Crystal & Symmetry & System & Method & Remark & Computed band gap [eV] & expt. \\
\hline
Ga2Al2N3As & P3m1 & +2% isotropic strain within the (0001) plane & HSE06 & - & 0.00 & - \\
1T-titanium ditelluride & P-3m1 & +1% strain applied along the [1-100] axis & HSE06+D3(BJ) & - & 0.00 & unstrained TiTe2 (P-3m1): band gap 0 eV (metallic, no gap) \\
half-Heusler NbIrSn & - & - & LDA & - & 0.60 & - \\
CaGa2Se2Te2 & C2 & - & HSE06 & - & 2.70 & - \\
ε-indium monoselenide & P-6m2 & -1.2% isotropic strain within the (0001) plane & HLE17 & - & 1.08 & unstrained InSe (P-6m2): band gap 1.31 eV (4 K, near-band-edge photoluminescence peak) \\
InGa3Al2As6 & Pmm2 & at the lattice parameters of InGa3Al2P6 & HSE06 & - & 1.66 & - \\
Y2In2AlN5 & R-3m & - & SCAN & - & 1.86 & - \\
KLi2SbS4 & I-42m & - & DD-RSH-CAM & - & 4.28 & - \\
SrHg3Ga & I4mm & +1.5% uniaxial strain along [100] & PBEsol & - & 0.00 & - \\
ordered In0.25Al0.75Sb & P-43m & under 3 GPa & PBEsol & - & 0.88 & - \\
Ti2RhPtPb2 & P-6m2 & - & rev-vdW-DF2 & - & 0.00 & - \\
Ta3RuV2N6 & P-6 & - & PBEsol+DMFT & - & 0.00 & - \\
Sr2SnO2S2 & C2/m & - & PBEsol & - & 2.30 & - \\
MgLuNO & Pmma & - & DD-RSH-CAM & - & 3.28 & - \\
wurtzite gallium nitride & - & -1.2% strain applied along the [11-20] axis & PBEsol & - & 1.88 & unstrained GaN (P63mc): band gap 3.3 eV (298 K) \\
NbGaCl6 & R-3 & - & DD-RSH-CAM & - & 2.46 & - \\
HfV2S4Se2 & P-3m1 & on the lattice of TiV2S4Se2 & vdW-DF2 & - & 0.00 & - \\
2H-tungsten disulfide & - & +1.5% strain applied along the [11-20] axis & TASK & - & 1.19 & unstrained WS2 (P63/mmc): band gap 1.4 eV (bulk, indirect) \\
Ti3SeO5 & P31m & - & r2SCAN+D3(BJ) & - & 2.04 & - \\
CaZnSn & P63mc & under 1.5 GPa & LDA & - & 0.00 & - \\
V4Cr3Fe & C2 & - & r2SCAN & - & 0.00 & - \\
Rb5AuI4 & I4/mmm & at the lattice parameters of Cs5AuI4 & HSE06 & - & 3.46 & - \\
chalcopyrite copper indium telluride & - & -3% strain applied along the [100] axis & HISS & - & 1.39 & unstrained CuInTe2 (I-42d): band gap 1.06 eV \\
Zr5Ru3 & P4/mmm & -2.25% strain applied along the [110] axis & r2SCAN-L & - & 0.00 & - \\
ordered Sn0.5Si0.5HfO4 & Cmmm & - & PBEsol & - & 1.87 & - \\
CoWN2 & P63mc & - & HSE06 & not the ground state & 0.00 & - \\
YAgTe2 & P3m1 & - & CAM-B3LYP & - & 4.32 & - \\
Mo3W2Al & P4/mmm & - & HISS & - & 0.00 & - \\
ordered Cd0.75Zn0.25Se0.25Te0.75 & R3m & -2.25% (10-10) biaxial strain, out-of-plane dimension fixed & HSE06 & - & 1.34 & - \\
LiTlGeF6 & P312 & - & LDA & - & 4.70 & - \\
calcium cyanamide & C2/m & - & HSE06 & - & 4.87 & - \\
ordered Mg0.25Zn0.75O & P-4m2 & - & PBE0 & - & 3.63 & Mg0.25Zn0.75O (alloy, wurtzite, P63mc): band gap 3.8 eV (film, 300 K, optical absorption) \\